## 4H-SiC [P6₃mc, No. 186], Ga atom occupying a Si lattice site (Ga_Si) (site 2 of 2), sublattice concentration 1/16
MS2 results
remark: doubtful: it includes the strain energy of another functional's geometry
substitution energy: 2.66 eV

## ordered Si₂.₅Ge₀.₅C₂ [Cm, No. 8], neutral Ge-on-Si antisite defect (Ge_Si) (next to 3 C), calculated in a cell of 30 atoms
PBEsol results
remark: doubtful: it relaxed to a cell whose proportions differ from the given one's by over 8%
density of states within about 0.4 eV of the Fermi level: 0.092 states/eV per atom

## FeB [Cmcm, No. 63]
r²SCAN results
density of states within about 0.2 eV of the Fermi level: 0.523 states/eV per atom
mean Fermi velocity: 3.798 10⁵ m/s
spin polarisation near the Fermi level: -46.32 %
largest spin moment on one atom: 1.867 μB
lab value: FeB (Pnma): ordered moment = 1.1 μB (for Fe, 4 K, magnetisation)

## GaAl3As4 [Pm], neutral Al vacancy (site 3 of 6), 32-atom cell, from the pure elements
SevenNet-0 (machine-learned potential) results
formation energy: 2.44 eV

## bcc Fe [Im-3m], (110) surface, 9.8 Å film
PBE results
density of states within about 0.2 eV of the Fermi level: 1.122 states/eV per atom
spin polarisation near the Fermi level: 14.65 %
largest spin moment on one atom: 2.607 μB

## SrPdPtAs₂ [Cmme, No. 67], Ag atom occupying a Pt lattice site (Ag_Pt), sublattice concentration 1/6
PBEsol results
lattice constant a: 6.268 Å
lattice constant b: 6.292 Å
lattice constant c: 9.996 Å
mean distance from the doped site to its 5 nearest neighbours: 2.624 Å
change in volume per atom: 0.826 %

## rhombohedral Bi [R-3m]
PBE results
remark: doubtful
density of states within about 0.2 eV of the Fermi level: 0.044 states/eV per atom

## Ga₅AlN₆ [R3, No. 146]
PBE results
formation energy: -0.60 eV per atom

## Y2GaAlN4 [Cm]
PBE results
hole mass (harmonic mean over directions): 3.139 m_e

## LiMg₂ (101̄0) surface [P3̄m1, No. 164], 5.5 Å thick
PBEsol results
surface energy: 0.66 J/m²

## InGaNAs [P3m1, No. 156], neutral Cu in an interstitial position (Cuᵢ), 36 atoms per supercell, pure elements as reference
PET-MAD-S 1.6 (machine-learned potential) results
formation energy: 1.58 eV

## MgCdZnO3 [P21/m], Cu substituting for Cd, 1 in 4
LDA results
remark: doubtful: it includes the strain energy of another functional's geometry
substitution energy: 1.59 eV

## CsRbSnI₆ [F4̄3m, No. 216]
PBEsol+D3(BJ) results
highest zone-centre vibration of the computed cell: 174.3 cm⁻¹

## NaLaZr₂O₆ [Imm2, No. 44], neutral Na-on-La antisite defect (Na_La), calculated in a cell of 40 atoms
r²SCAN results
mean outward shift of the defect site's first shell of neighbours: 0.090 Å
largest shift of a host atom: 0.273 Å

## MoAlB [C2/c, No. 15], Sn atom occupying an Al lattice site (Sn_Al), sublattice concentration 1/10
r²SCAN results
density of states within about 0.4 eV of the Fermi level: 0.226 states/eV per atom

## delta-TiH2 [Fm-3m], (111) surface, 10.2 Å film
PBEsol results
remark: doubtful: it includes the strain energy of another functional's geometry
surface energy: 1.59 J/m²

## Pt₅Ga₃ [Cmmm, No. 65], Zn atom occupying a Ga lattice site (Zn_Ga) (next to 2 Ga and 10 Pt), sublattice concentration 1/12
PBEsol results
substitution energy: -0.06 eV

## tetragonal Sr₂NiMoO₆, neutral missing Sr atom (V_Sr), calculated in a cell of 40 atoms
PBEsol results
net spin moment of the cell: 6 μB
largest spin moment on one atom: 1.173 μB

## Li₂NbBiO₆ (112̄0) surface [R3̄, No. 148], 5.3 Å thick
PBE results
mean distance to the nearest neighbour: 1.953 Å
distance between the film's outermost nuclei: 4.759 Å
shortest distance between two atoms: 1.770 Å

## high-pressure cubic PdF₂ (001) surface, 5.3 Å thick
PBEsol results
remark: doubtful: the cells may differ in a second way, such as a distortion that only some of them made, so their differences needn't come from the stated change
surface energy: -0.06 J/m²

## HgZnSeTe (112̄0) surface [R3m, No. 160], 6.5 Å thick
HSEsol results
electron affinity: 4.16 eV

## TiNbC₂ [R3̄m, No. 166], neutral missing Nb atom (V_Nb), 28 atoms per supercell, pure elements as reference
MACE-MPA-0 (machine-learned potential) results
formation energy: 5.96 eV

## tetragonal MoO₂, neutral missing Mo atom (V_Mo), calculated in a cell of 24 atoms
revPBE results
remark: doubtful
density of states within about 0.4 eV of the Fermi level: 0.473 states/eV per atom
spin polarisation near the Fermi level: 23.24 %
net spin moment of the cell: 7.638 μB
largest spin moment on one atom: 1.598 μB

## Cs2Pt3S2Se2 [Fmm2]
r²SCAN results
hole mass (harmonic mean over directions): 1.010 m_e

## KAgTe (100) surface [P4/nmm, No. 129], 7.1 Å thick
PET-OMAD-S (machine-learned potential) results
surface energy: 0.28 J/m²

## TiPt2PdSi4 [Pm], Sb substituting for Si (site 1 of 4), 6.25% Sb
LDA results
density of states within about 0.4 eV of the Fermi level: 0.518 states/eV per atom

## Rb₂PdAgF₆ [I4/mmm, No. 139]
PBEsol results
lowest optical phonon at the zone centre (negative if imaginary): 44.73 cm⁻¹

## SrF₂, (111) film, thickness ≈ 10 Å
r²SCAN results
ionization potential: 8.07 eV

## zinc-blende HgSe (110) surface, 8.7 Å thick
PBEsol results
electron affinity: 4.75 eV

## TiNbAlC [P-3m1], (11-20) surface, 7.7 Å film
r²SCAN results
work function: 3.37 eV

## WGeSi (010) surface [Fmm2, No. 42], 14.0 Å thick
PBE results
density of states within about 0.2 eV of the Fermi level: 0.570 states/eV per atom

## WC-type MoP (112̄0) surface, 6.4 Å thick
LDA results
work function: 4.82 eV